Simulation summary

When Gd4Ti3O12 in R-3, rhombohedral is calculated with PBE+U, the max. atomic spin moment m_s is 6.840 μ_B. When GeTi2O6 in C2, monoclinic is calculated with MACE-MPA-0 (machine-learned potential), the Hill shear modulus is 17.03 GPa, the VRH-averaged elastic modulus E is 39.51 GPa, the Poisson's ratio (Voigt–Reuss–Hill average) is 0.160, the polycrystalline longitudinal sound velocity is 3.960 km/s, the transverse acoustic velocity v_T in polycrystalline form is 2.520 km/s and the elastic Debye temperature θ_D is 313.7 K. When Li2V4O9 in C2/c, monoclinic is calculated with r2SCAN, the total magnetic moment per atom is 0.3 μB/atom. When Sn9C in Cm, monoclinic is calculated with PBEsol, the formation energy from the elements is 0.3 eV/atom. We ran PBEsol on VSiC2 in P3m1 and found that its theoretical density is 3.959 g/cc, its average nearest-neighbor distance is 1.897 Å, its lattice parameter a is 3.107 Å, its c-axis lattice parameter is 10.34 Å and its ⟨d_NN⟩ (V site, 4-fold coordination) is 1.938 Å. We ran PBE0@PBE on GeSiC2 in P-6m2, hexagonal (+0.75% (0001) biaxial strain) and found that its theoretical bandgap is 2.7 eV. When a 2D sheet of GeSnSe4 (strained +2.4% along both in-plane axes) is calculated with HSE06, the theoretical direct band gap is 1.163 eV. When KTaO3 in Pm-3m, cubic (-2.4% (001) biaxial strain) is calculated with PBEsol, the atomic volume is 12 A^3/atom. When unstrained KTaO3 (Pm-3m) is measured, the volume is 12.69 Å³/atom (298 K, diffraction). When Mg2Ag3Zn in R-3m, rhombohedral is calculated with PBE, the theoretical density is 6.448 g/cc, the average nearest-neighbor distance is 2.767 Å, the lattice parameter a is 5.602 Å, the c-axis lattice parameter is 12.44 Å and the ⟨d_NN⟩ (Ag site, 6-fold coordination) is 2.744 Å. We ran AM05 on MoW in P4/mmm, tetragonal and found that its near-Fermi-level density of states (DOS, window half-width ≈ 0.2 eV) is 0.796 states/eV per atom and its ⟨v_F⟩ is 6.745 10⁵ m/s. When MoPI in P-6m2 is calculated with LDA, the total magnetic moment per atom is 0.3 μB/atom. We ran optB88-vdW on elpasolite Cs2NaInCl6 (+0.8% (001) biaxial strain) and found that its atomic volume is 30 A^3/atom.